{"formula": "ordered GeSe0.5S0.5", "sg": "#6", "xc": "GW (G0W0 from PBE)", "theoretical band gap [eV]": 0.27, "observed": "GeSe0.5S0.5 (alloy, Pnma): band gap = 1.38 eV (polarised absorption and photoreflectance)"}